Calculated properties

Li3VO4 [P2/c] by hybrid DFT (HSE06) -> volume 8.4 Å^3/atom [experiment: Li3VO4 (Pmn21): volume 10.65 Å³/atom (diffraction)]
CaAg6Sb2 [P4/mmm] by HSEsol+SOC -> density of states within about 0.2 eV of the Fermi energy 0.287 states/eV per atom
CSe2 [Cmce] by DFT (r2SCAN) -> strong-absorption edge at α = 10 × 10⁴ cm⁻¹ 2.530 eV, reflectance at 589 nm 25.26 %, refractive index at 589 nm 3.021, absorption index k at 589 nm 0.001, refractive index at 193 nm 1.347, absorption index k at 193 nm 0.514
USn [P6_3/mmc] by optB86b-vdW -> volume 28.4 Å^3/atom
Si [C2/m] by DFT (LDA) -> volume 20.3 Å^3/atom [experiment: Si (Fd-3m): volume 20.02 Å³/atom (diffraction)]
Mg3HgZn2S6 [P1], P1 chemical order, 50% hetero-pairs by DFT (r2SCAN) (remark: doubtful: it includes the strain energy of another functional's geometry) -> ΔEf -1.18 eV atom⁻¹
Ga2CrTeO8 [Cmmm] by PBEsol+U -> magnetization M 0.17 μB per atom
RuO4 [C2/c], P = 1 GPa by rev-vdW-DF2 (remark: doubtful) -> hole effective mass (harmonic mean over directions) 2.383 mₑ
Ba2Sc2O5 [C2/m], in the unit cell of Sr2Sc2O5 by DFT (PBEsol) (remark: doubtful) -> hole effective mass (harmonic mean over directions) 1.446 mₑ
Ti3Sn [Pm-3m], -1.6% (001) biaxial strain by r2SCAN+SOC -> Fermi-surface average of vF 1.902 10⁵ m/s, energy relative to the unstrained structure 2.942 meV/atom, avg. in-plane stress (+ = tension) -1.455 GPa
SnPt3S8 [C2/m], on the lattice of SnPt3Se8 by r2SCAN+D3(BJ) -> computed VBM–CBM gap 1.17 eV
NbBAsO [P4/nmm] by MACE-MPA-0 (machine-learned potential) (remark: without LO-TO splitting) -> highest Γ-point phonon frequency 568 cm^-1
Cu6Pb [R-3m] by PET-MAD-S 1.6 (machine-learned potential) -> stiffness matrix element C11 174.4 GPa, stiffness matrix element C12 90.79 GPa, stiffness matrix element C13 69.19 GPa, stiffness matrix element C33 81.59 GPa, stiffness matrix element C44 22.20 GPa
BaSBr [C2/m] by DFT (PBEsol) (remark: without LO-TO splitting) -> highest Γ-point phonon frequency 465 cm^-1
Cu4GeTe5 [R-3m] by hybrid DFT (HSE06) -> computed VBM–CBM gap 0.00 eV
Ti4O5 [I4/m], +2% biaxial (001) strain at constant perpendicular cell length by PBEsol+DMFT -> max. long-lived d moment (PM state) 0.193 μB, largest instantaneous d-shell moment m_inst 1.438 μB, mass enhancement m*/m 1.398
ScZrNO2 [Imma] by MACE-MPA-0 (machine-learned potential) -> lowest zone-center optical phonon frequency (negative if imaginary) -163.6 cm^-1
ScGaCl6 [C2] by rev-vdW-DF2 -> absorption index k at 193 nm 1.149
LiFeO3 [R-3] by DFT (PBEsol) -> ΔEf -1.50 eV atom⁻¹
In3S4 [Fd-3m], -2% (001) biaxial strain by DFT (r2SCAN) -> computed VBM–CBM gap 0.00 eV
YPd5Al4 [P4/mmm], in the unit cell of ScPd5Al4 by DFT (PBEsol) (remark: doubtful) -> density of states within about 0.2 eV of the Fermi energy 0.374 states/eV per atom
Cs2KVI6 [Fm-3m] by PBEsol+DMFT -> max. long-lived d moment (PM state) 2.156 μB, largest instantaneous d-shell moment m_inst 2.410 μB
GaSb2Se [R3m], [0001], [11-20] shear strain component = +5.4% by r2SCAN+D3(BJ) -> mean distance to the closest neighbouring atom 2.698 Å, minimum first-shell distance around Ga 2.558 Å, longest Ga bond length in the first coordination shell 2.562 Å
CaC2 [I4/mmm], -1.2% biaxial strain in the (110) plane by GLLB-SC -> hole effective mass (harmonic mean over directions) 1.905 mₑ